First-principles data

Q: What does DFT-PBEsol give for Ca$_2$La$_2$Pd$_2$CuAg (Cm) (at 1 GPa)?
A: The density of states N(E) averaged over approximately E$_F$ ± 0.2 eV is 0.682 states/eV per atom.

Task: estimate the DFT-PBEsol result for YCoZn$_4$ (F-43m) (at 5 GPa).
Answer: electron effective mass 0.84 m_e

Task: estimate the DFT-PBEsol result for Cu$_2$HgTiS$_4$ (I-42m) (remark: doubtful).
Answer: direction-averaged hole mass m$_h$ (harmonic mean) 0.813 m_e

In experiments on unstrained MnB (Cmcm), the saturation moment per atom is 0.77 μB (10 K, vibrating-sample magnetometry).
Q: What does vdW-DF2 give for CrB-type MnB (+1.6% biaxial strain in the (010) plane, other dimensions held)?
A: The net spin moment is 0.8 μB/atom.

Q: What does DD-r2SCANH give for C$_{10}$H$_{10}$Br$_2$CdN$_6$O$_2$ (P-1) (on the lattice of C10H10Cl2CdN6O2)?
A: The computed E$_g$ (direct) is 4.628 eV.

Q: What does DFT (r2SCAN) give for Pt$_2$AgIn$_4$ (R-3m)?
A: The density of states N(E) averaged over approximately E$_F$ ± 0.2 eV is 0.400 states/eV per atom, the Voigt–Reuss–Hill shear modulus is 22.13 GPa, the E$_{Hill}$ is 61.05 GPa, the single-crystal elastic constant C11 is 102.6 GPa, the single-crystal elastic constant C12 is 73.17 GPa and the single-crystal elastic constant C13 is 67.57 GPa.

Task: estimate the DFT-PBEsol result for ZrSnSi2O8 (I-4) (-3% biaxial strain in the (001) plane).
Answer: median energy of optical excitations 9.684 eV, total energy per atom referenced to zero strain 26.91 meV/atom and average in-plane stress (σ$_{xx}$ + σ$_{yy}$)/2 (tensile > 0) -14.63 GPa

Q: What does PET-MAD-S 1.6 (machine-learned potential) give for Ca$_2$LaInSi (I4mm) (-1.5% biaxial strain in the (001) plane)?
A: The mean atomic volume is 28 Å3/atom.

Q: What does MACE-MPA-0 (machine-learned potential) give for CsGdTe$_2$ (P6$_3$/mmc)?
A: The bulk modulus B is 26 GPa.

Experiment gives Y2Al3Si2 (C2/m) a volume of 19.11 Å³/atom (293 K, diffraction).
Q: What does mBEEF give for Y$_2$Al$_3$Si$_2$ (C2/m)?
A: The mean atomic volume is 19 Å3/atom.

Task: estimate the r2SCAN+D3(BJ) result for ZrTaSnS$_6$ (Cm) (-0.5% biaxial strain in the (001) plane).
Answer: a-axis length 13.21 angstrom, lattice constant b 3.540 angstrom, lattice constant c 8.646 angstrom, calculated density 4.940 g/cm3, ⟨d$_{NN}$⟩ 2.495 angstrom and shortest Sn–X distance (X in the first shell) 2.551 angstrom

Task: estimate the HSE06+D3(BJ) result for InSbSe$_4$ (P-1) (remark: doubtful: it includes the strain energy of another functional's geometry).
Answer: energy per atom referenced to the P2/m atomic arrangement -38.23 meV/atom

Task: estimate the DFT (r2SCAN) result for ordered Mg$_{0.25}$Hg$_{0.25}$Cd$_{0.5}$Te (R3m).
Answer: direction-averaged hole mass m$_h$ (harmonic mean) 0.179 m_e

Task: estimate the DFT-PBEsol result for CdZr$_3$O (Cmcm).
Answer: bulk modulus B 133 GPa

Q: What does SevenNet-0+D3(BJ) (machine-learned potential) give for C$_4$Br$_2$F$_6$Te (C2/c) (remark: without LO-TO splitting)?
A: The top zone-centre optical mode is 1686 1/cm.

Task: estimate the WC result for Co$_5$Pd$_2$ (C2/m).
Answer: net spin moment 1.3 μB/atom

Task: estimate the MACE-MPA-0 (machine-learned potential) result for ordered Sc$_{0.25}$Al$_{0.75}$N (R3m) (-0.75% biaxial strain in the (11-20) plane).
Answer: total energy per atom referenced to zero strain 1.356 meV/atom and average in-plane stress (σ$_{xx}$ + σ$_{yy}$)/2 (tensile > 0) -2.496 GPa

In the lab, unstrained TiB (Pnma) shows a band gap of 0 eV (a metal, no gap).
Task: estimate the r2SCAN+rVV10 result for B27-TiB (+1.5% uniaxial strain along [100]).
Answer: computed band-gap energy 0.0 eV

Q: What does r2SCAN+rVV10 give for CdSnGe$_2$P$_3$As (P1)?
A: The reflectivity R(λ = 589 nm) is 40.31 %, the index of refraction n for 589 nm light is 3.909, the Im(ñ) at 589 nm is 1.449, the index of refraction n for 193 nm light is 1.238 and the Im(ñ) at 193 nm is 2.475.

Q: What does DFT (r2SCAN) give for WAu$_5$ (P-62m) (remark: doubtful: it includes the strain energy of another functional's geometry)?
A: The formation enthalpy is 0.3 eV atom⁻¹.

Task: estimate the BEEF-vdW result for ordered Sr$_{0.5}$Ca$_{0.5}$MoO$_4$ (I-4).
Answer: computed E$_g$ (direct) 3.551 eV

Task: estimate the TM result for Mg$_5$Sc$_3$ (Cmmm) (remark: doubtful: it includes the strain energy of another functional's geometry).
Answer: formation enthalpy 0.0 eV atom⁻¹

Task: estimate the MS0 result for FeRh$_2$In (P4/mmm) (spins parallel).
Answer: density of states N(E) averaged over approximately E$_F$ ± 0.4 eV 0.444 states/eV per atom, spin polarization around the Fermi energy -38.86 % and largest atomic spin magnetic moment 3.332 μB

Q: What does r2SCAN+D3(BJ) give for HfPtVS$_6$ (P312) (on the lattice of HfZrVS6)?
A: The net spin moment is 0.1 μB/atom.

Q: What does r2SCAN+D3(BJ) give for TiPtO4 (C2/m) (remark: doubtful)?
A: The electron effective mass is 2.29 m_e.

Q: What does SevenNet-0 (machine-learned potential) give for CuFeO$_2$ (C2/m) (remark: doubtful)?
A: The Voigt–Reuss–Hill shear modulus is 34.18 GPa, the E$_{Hill}$ is 94.50 GPa, the frequency of the highest optical mode at Γ in the computed cell is 541.5 1/cm, the Poisson's ratio ν$_H$ in the Hill approximation is 0.382, the polycrystalline longitudinal sound velocity is 5.796 km s⁻¹ and the shear sound speed (polycrystalline) is 2.529 km s⁻¹.

Task: estimate the hybrid DFT (HSE06) result for Sc$_2$SbS (R-3m) (on the lattice of Sc2BiS).
Answer: density of states N(E) averaged over approximately E$_F$ ± 0.2 eV 0.376 states/eV per atom and mean Fermi velocity ⟨v$_F$⟩ 5.740 10⁵ m/s

Task: estimate the vdW-DF result for Au$_3$Ag (I4/mmm).
Answer: density of states N(E) averaged over approximately E$_F$ ± 0.2 eV 0.284 states/eV per atom, mean Fermi velocity ⟨v$_F$⟩ 12.43 10⁵ m/s, Voigt–Reuss–Hill shear modulus 22.78 GPa, E$_{Hill}$ 63.66 GPa, single-crystal elastic constant C11 119.6 GPa and single-crystal elastic constant C12 94.52 GPa

Task: estimate the PET-OMat-S (machine-learned potential) result for MgCr$_3$VSe$_8$ (R3m).
Answer: bulk modulus B 48 GPa

Q: What does PET-OMat-S (machine-learned potential) give for Cu$_2$PbSe$_2$Te (Imm2)?
A: The formation enthalpy is -0.2 eV atom⁻¹.

Task: estimate the TASK result for AlBN$_2$ (R3m).
Answer: electron effective mass 0.40 m_e

Q: What does DFT (r2SCAN) give for Cs$_3$NbO$_4$ (Imm2) (-1.5% biaxial strain in the (001) plane)?
A: The total energy per atom referenced to zero strain is 2.118 meV/atom and the average in-plane stress (σ$_{xx}$ + σ$_{yy}$)/2 (tensile > 0) is -0.744 GPa.